We ran vdW-DF-cx on a 2D form of ZrSnSe4 [C2/m] (1-layer) (remark: doubtful: it includes the strain energy of another functional's geometry) and found that its E_form is -0.7 eV/atom.
As measured, HfSiO4 (hafnon (zircon structure), I41/amd) has a formation enthalpy of -2050.6 kJ/mol (298 K, drop solution calorimetry). When HfSiO4 [I4_1md] is calculated with DFT-PBEsol, the E_form is -3.0 eV/atom.
We ran DFT-PBEsol on the (0 0 1) facet of wolframite-type NiWO4 (7.4 Å thick film) and found that its largest local spin magnetic moment μ_spin is 1.513 Bohr magnetons.
We ran DFT-r2SCAN on the (11-20) surface of NaLuS2 [R-3m] (7.7 Å film) and found that its mean nearest-neighbor separation is 2.619 angstrom, its vertical distance between the film's topmost and bottommost nuclei is 6.003 angstrom and its minimum distance between any two atoms is 2.530 angstrom.
When the point defect Au_Mg in PbMgSeTe [R3m] (14.3% Au doping) is calculated with DFT-r2SCAN, the lattice parameter along the a axis is 4.247 angstrom, the lattice parameter c is 21.17 angstrom, the average nearest-neighbor distance at the 6-coordinate dopant site is 2.928 angstrom and the relative change in volume per atom is -0.550 %.
As measured, TiO2 (Pbca) has a volume of 10.72 Å³/atom (diffraction). We ran SevenNet-0 (machine-learned potential) on brookite TiO2 [Pbca] and found that its volume is 11 A^3/atom.
When NaMoO2 [R-3m] is calculated with RPBE (remark: doubtful: it includes the strain energy of another functional's geometry), the E_form is -1.5 eV/atom.
When the (1 0 0) facet of Cd3SSe2 [I-4m2] (8.6 Å thick film) is calculated with HSE06@PBE, the electron affinity is 4.1 eV.
When the neutral point defect V_Al in In2AlSb3 [I-4m2] (30 atoms per supercell, pure elements as reference) is calculated with DFT-PBEsol, the formation energy is 2.3 eV.
When the (11-20) facet of Li2Zn2PAs [R3m] (6.2 Å thick film) is calculated with DFT-PBE, the electron affinity is 3.5 eV.
We ran DFT-PBE on CsSeO4 [I4_1/amd] and found that its DOS near E_F (about ±0.4 eV) is 0.801 states/eV per atom.
We ran SCAN on SnGeSi4 [P3m1] (remark: doubtful: it includes the strain energy of another functional's geometry) and found that its E_form is 0.1 eV/atom.
When ordered Zn0.5Cd0.5O [P4/mmm] is calculated with DFT-PBEsol, the DOS near E_F (about ±0.4 eV) is 0.043 states/eV per atom and the mixing energy relative to CdO and ZnO in the Fm-3m structure is 109.1 meV atom⁻¹.
We ran DFT-PBEsol on Hf2Ta3C5 [Immm] and found that its B_0 is 306 GPa.
When the (0001) facet of hexagonal Gd2O3 (11.7 Å thick film) is calculated with DFT-r2SCAN, the E_vac − E_VBM is 6.1 eV.
We ran DFT-r2SCAN on the (11-20) surface of RhCo [R-3m] (7.8 Å film) and found that its total magnetic moment per atom is 1.4 Bohr magnetons per atom.
We ran DFT-PBE on Sc3Al2N5 [C2/m] and found that its calculated bandgap is 0.7 eV.
We ran HSE06@PBE on Na2LiF3 [P-3m1] and found that its calculated bandgap is 8.7 eV.
When the (0 1 0) facet of monoclinic NaOH (6.8 Å thick film) is calculated with SCAN, the electron affinity is 1.2 eV.
We ran DFT-PBEsol on the (10-11) facet of R8 Si [R-3] (H-passivated thin film, t = 15.0 Å) and found that its centre-to-centre vertical distance between the film's highest and lowest atoms other than hydrogen is 14.00 angstrom and its shortest distance between non-H atoms is 2.323 angstrom.
We ran DFT-PBEsol on Ge2HfSi3N8 [Pm] (remark: doubtful) and found that its hole effective mass m_h* harmonically averaged over directions is 1.404 m₀.
We ran PET-OMat-S+D3(BJ) (machine-learned potential) on InGa3Te2Se2 [P3m1] and found that its B_0 is 29 GPa.
When the neutral point defect V_Te (site 2 of 2) in ordered GaTe0.5Se0.5 [P3m1] (32 atoms per supercell, pure elements as reference) is calculated with PET-OMat-S (machine-learned potential) (remark: doubtful: it includes the strain energy of another functional's geometry), the formation energy is 1.8 eV.
We ran DFT-PBE on the (11-20) facet of LiGaAsI [R3m] (6.2 Å thick film) and found that its E_surf is 0.4 J/m2.
We ran DFT (LDA) on MnBiSe2I [C2/m] and found that its volume is 26 A^3/atom.
We ran rVV10 on MgSiTe3 [R3m] and found that its DOS near E_F (about ±0.4 eV) is 0.548 states/eV per atom.
When the (0 0 1) facet of scheelite-type ZrSiO4 (7.8 Å thick film) is calculated with HSE06@PBE, the electron affinity is 2.4 eV.
When vanadium replacing Zr (site 3 of 3) in ZrSiC2 [P3m1] (11.1% V doping) is calculated with DFT-PBE, the calculated energy of the lowest unoccupied state relative to the highest occupied state is 0.000 eV.
In experiments on MnSb (P63/mmc), the ordered moment is 3.3 μB (powder, for Mn, 293 K, form factor extrapolated to H = 0, neutron diffraction). We ran DFT-r2SCAN on NiAs-type MnSb [P6_3/mmc] and found that its DOS near E_F (about ±0.4 eV) is 0.402 states/eV per atom, its degree of spin polarisation around E_F is 6.76 % and its largest local spin magnetic moment μ_spin is 3.662 Bohr magnetons.
When Co2Ag [I4/mmm] is calculated with DFT-PBEsol, the DOS near E_F (about ±0.2 eV) is 0.812 states/eV per atom, the mean carrier speed at the Fermi energy is 3.590 10⁵ m/s, the degree of spin polarisation around E_F is -60.37 %, the shear modulus (VRH average) is 69.03 GPa, the VRH Young's modulus is 182.1 GPa and the elastic modulus C11 is 263.6 GPa.
We ran DFT-PBEsol on the neutral point defect Mo_Zr (site 1 of 2) in HfZr2MoB8 [Pmmm] (24-atom supercell) and found that its DOS near E_F (about ±0.4 eV) is 0.322 states/eV per atom.
When Cd4S3O [P-43m] is calculated with SevenNet-l3i5 (machine-learned potential), the speed of sound (shear waves, polycrystal) is 1.735 km s⁻¹ and the Debye temperature from elastic constants is 203.4 K.